First-principles data

PBEsol gives a (001)-oriented diamond-cubic Ge surface (Fd-3m, #227) (12.8 Å film, hydrogen-capped) an ionization energy of 4.6 eV.
LDA predicts that an isolated sheet of In<sub>2</sub>SeS (R3m, #160) (3 layers) (remark: doubtful) has an electron affinity of 5.4 eV.
When bulk ZnSnSb2 (chalcopyrite, I-42d) is measured, the band gap is 0.4 eV. LDA gives a (11-20)-oriented ZnSnSb<sub>2</sub> surface (R3m, #160) (4.4 Å film) a calculated smallest direct gap of 0.792 eV.
PET-OMat-S (machine-learned potential) gives a (001)-oriented rock-salt LiCl surface (12.9 Å film) a surface energy of 0.1 J/m2.
PBE+D3(BJ) gives AuI (P42/ncm) a mean electron mass of 0.52 m_e.
PBE gives a (110)-oriented zinc-blende SiGe surface (5.9 Å film, hydrogen-capped) an electron affinity of 3.1 eV.
LDA gives the Bi<sub>Sn</sub> defect in SnSi<sub>3</sub>C<sub>4</sub> (P-43m, #215) (1 in 8) a calculated widest gap near the Fermi level of 1.780 eV and a calculated gap between filled and empty levels of 0.000 eV.
As measured, the (100) surface of Ga2O3 (C2/m) has an electron affinity of 4 eV (single crystal, (100) face, photoemission spectroscopy). PBE gives a (100)-oriented beta-Ga<sub>2</sub>O<sub>3</sub> surface (18.2 Å film) an electron affinity of 5.0 eV.
LDA predicts that the neutral Cd<sub>Te</sub> defect (next to 3 Ni and 3 Ti) in a sheet of CdNiTiTe<sub>4</sub> (28-atom cell) has a density of states within about 0.4 eV of the Fermi level of 0.836 states/eV per atom.
PBE gives a (11-20)-oriented Pd<sub>2</sub>AgSn<sub>2</sub> surface (P3m1, #156) (8.9 Å film) (remark: doubtful) a density of states within about 0.2 eV of the Fermi level of 0.361 states/eV per atom.
LDA gives a sheet of Ga3Se2S (Cm) (1 layer) an electron affinity of 3.9 eV.
PBEsol predicts that a (10-10)-oriented Ti<sub>2</sub>CN surface (R-3m, #166) (4.3 Å film) has a mean distance to the nearest neighbour of 1.963 Å, a distance between the film's outermost nuclei of 3.905 Å and a shortest distance between two atoms of 1.848 Å.
SevenNet-0 (machine-learned potential) predicts that the Ti<sub>Sc</sub> defect in cubic Laves phase ScNi<sub>2</sub> (1 in 8) has a substitution energy of 0.3 eV.
PBE+D3(BJ) predicts that Ge<sub>9</sub>Si (I-4m2, #119) has a calculated widest gap near the Fermi level of 0.301 eV and a calculated gap between filled and empty levels of 0.301 eV.
GLLB-SC predicts that an isolated sheet of ZrSn<sub>2</sub>S<sub>6</sub> (C2/m, #12) (2 layers) has a mean electron mass of 0.99 m_e.
PBEsol predicts that a neutral H interstitial in Ga2Al3 (Immm) (35-atom cell, Al-rich) has a defect formation energy of 0.5 eV.
PBEsol gives the (110) surface of Au (Im-3m) (11.5 Å film) a density of states within about 0.2 eV of the Fermi level of 0.306 states/eV per atom.
SevenNet-0 (machine-learned potential) gives Zn5S3Te2 (C2) a bulk modulus of 57 GPa.
When In0.75Ga0.25P (P63mc) is measured, the band gap is 1.6 eV (nanostructure, 10 K, photoluminescence assigned to band-to-band emission). GW (G₀W₀@PBEsol) gives In3GaP4 (Pm) a calculated band gap of 1.2 eV.
PBE gives a neutral Si-on-Ge antisite (site 1 of 5) in SiGe5N8 (Cc) (28-atom cell, from the pure elements) (remark: doubtful: it includes the strain energy of another functional's geometry) a defect formation energy of -2.6 eV.
MACE-MPA-0 (machine-learned potential) predicts that PdNi (C2/m, #12) has a shear modulus (Hill average) of 51.41 GPa, a Young's modulus (Hill average) of 140.0 GPa, a Poisson's ratio (Hill average) of 0.361, a longitudinal speed of sound in a polycrystal of 4.791 km/s, a transverse speed of sound in a polycrystal of 2.232 km/s and an elastic Debye temperature of 315.9 K.
PBEsol predicts that ScAlN<sub>2</sub> (Cm, #8) has a calculated band gap of 2.8 eV.
PBE predicts that the (11-20) surface of In5PAs4 (R3m) (6.5 Å film) has a calculated smallest direct gap of 0.872 eV.
LDA gives a neutral Hf vacancy (4-fold site) in Hf2CoAuSn2 (R3m) (24-atom cell) (remark: doubtful: the moment doesn't fit the electron count, so bands are partly filled on this k-mesh) a net spin moment of the cell of 0.667 μB and a largest spin moment on one atom of 0.477 μB.